Computed values

AuBiMo2O8 (C2/m, No. 12) by r2SCAN+rVV10 → theoretical band gap 2.04 eV
Ba16Hf7O32Ti (P4/mmm, No. 123) by PBE0 → theoretical band gap 5.05 eV
Br32CaGa8Ge3 (C2/m, No. 12) by HSE06 → theoretical band gap 3.57 eV
alpha-MoO3 (Pnma) by HSE06 → theoretical band gap 3.30 eV [observed: band gap = 3.2 eV (orthorhombic alpha-MoO3)]
CuPdS2 (P4_2/mmc, No. 131) by HSE06 → theoretical band gap 0.00 eV
Bi6La17LuO36 (P1, No. 1) by r2SCANh → theoretical band gap 3.71 eV
BaCu (R-3m) by rev-vdW-DF2 → theoretical band gap 0.00 eV
Cu8N (Fm-3m, No. 225) by r²SCAN → theoretical band gap 0.00 eV
Cl9NW2 (P2_1/c, No. 14), start: HSE06 by G0W0@HSE06 with spin-orbit coupling → theoretical band gap 3.15 eV
Nb3AsSe3 (P63/m) by HSE06 → theoretical band gap 0.00 eV
Al2AsBi (I-42d, No. 122) by HSE06+D3 → theoretical band gap 1.49 eV
Mg2ZnSeS2 (Cmc21) by an optimally tuned hybrid with spin-orbit coupling → theoretical band gap 4.84 eV
Cd3FeSb16Sn8Zn4 (I-4, No. 82) by r2SCAN+rVV10 → theoretical band gap 0.24 eV
AlSiTe3 (P-31m, No. 162) by G0W0 with spin-orbit coupling → theoretical band gap 1.64 eV
Cs2LiPSe4 (Fddd, No. 70) by r²SCAN → theoretical band gap 2.11 eV
Ca7O32PbZn24 (P1, No. 1), spin-unpolarized by B3LYP → theoretical band gap 2.20 eV